Calculated properties

In5P4As in I-4m2, (100) surface, 8.5 Å film / r²SCAN / ionization energy: 5.37 eV
GaTlSSe, neutral antisite S on the Se sublattice in a sheet, 36 atoms per supercell / PBE+D3(BJ) (remark: doubtful) / ionization energy: 5.35 eV
HgTe in F-43m, (110) surface, 7.1 Å film / LDA / ionization energy: 4.97 eV; vs observed: HgTe (F-43m): ionisation energy 5.5 eV (photoelectric threshold)
zinc blende Si0.5Sn0.5, (110) slab, H-capped slab of thickness 10.7 Å / PBEsol / ionization energy: 4.53 eV
ordered PbS0.5Se0.5 in #10, (110) slab, t_film = 11.0 Å / PBE0@PBE / ionization energy: 5.51 eV
hexagonal Na3Bi in P63/mmc, (0001) surface, 14.4 Å film / HSEsol / ionization energy: 3.17 eV
rhombohedral MoS2, ultrathin sheet, 3 monolayers / HSE06@PBE (remark: doubtful) / ionization energy: 5.34 eV; vs observed: MoS2 (2H monolayer, P63/mmc): ionisation energy 6.02 eV (monolayer, UPS)
RbF, film, in (001) orientation,, ≈11 Å thick, Rb → K substitution at the outermost Rb sites / PBE+D3 / ionization energy: 5.99 eV
B1 BaSe, (110) slab, t_film = 11.6 Å / PBEsol+D3 / ionization energy: 3.75 eV; vs observed: BaSe (cubic, Fm-3m): ionisation energy 4.7 eV (298 K, photoelectric threshold)
LiAlO2 in P41212, (001) surface, 9.4 Å film / PBEsol / ionization energy: 6.35 eV
GeSe2 in I-42d, (110) surface, 6.4 Å film / LDA / ionization energy: 5.92 eV
SrCsBr3 in #62, (100) slab, t_film = 8.4 Å / HSE06@PBE / ionization energy: 7.40 eV
In3PSb2 in #44, (010) slab, t_film = 13.4 Å / LDA / ionization energy: 4.68 eV
cubic TiS2 in #227, (001) slab, t_film = 12.0 Å / r²SCAN / ionization energy: 5.98 eV
thortveitite-type Cd2As2O7 in #12, (110) slab, t_film = 5.5 Å / PBEsol / ionization energy: 7.50 eV
Ga2AlPAs2 in Imm2, (010) surface, 12.0 Å film / PBE / ionization energy: 5.13 eV
t-HfO2, (100) slab, t_film = 5.4 Å / HSE06@PBE / ionization energy: 5.93 eV
α-cristobalite SiO2, (001) slab, t_film = 5.2 Å / LDA / ionization energy: 7.87 eV; vs observed: SiO2 (amorphous): ionisation energy 9.4 eV
MoSSe, sheet / r²SCAN (remark: doubtful) / ionization energy: 5.48 eV
ScSbSeTe2, ultrathin sheet / PBEsol (remark: doubtful) / ionization energy: 5.71 eV
Sn3SSe5, sheet / PBEsol+D3(BJ) (remark: doubtful) / ionization energy: 6.20 eV
Cd2SSe in P3m1, (11-20) surface, 6.3 Å film / PBEsol / ionization energy: 5.95 eV
hexagonal CdS, (11-20) slab, t_film = 4.2 Å / r²SCAN / ionization energy: 6.40 eV; vs observed: CdS (P63mc): ionisation energy 7.26 eV (photoemission)
ordered LiGa0.5Al0.5O2 in #12, (010) slab, t_film = 7.1 Å / HSE06@PBE / ionization energy: 7.11 eV
Ge, (111) slab, H-capped slab of thickness 10.0 Å / r²SCAN / ionization energy: 4.66 eV
PTaC2 in #160, (11-20) slab, t_film = 6.1 Å / PBEsol / ionization energy: 3.98 eV
theta-Al2O3, (100) slab, t_film = 17.4 Å / HSE06 / ionization energy: 8.13 eV
La3YO6 in P3m1, (11-20) surface, 7.7 Å film / r²SCANh / ionization energy: 4.68 eV
ordered Ba0.5Ca0.5F2 in #166, (11-20) slab, t_film = 4.2 Å / PW91 / ionization energy: 6.46 eV
α-GeTe in R3m, (11-20) surface, 4.2 Å film / PBE / ionization energy: 4.41 eV
Cd3SSeTe in P3m1, (11-20) surface, 6.5 Å film / revPBE / ionization energy: 5.44 eV
TiSnO4 in #109, (110) slab, t_film = 9.5 Å / rVV10 / ionization energy: 7.92 eV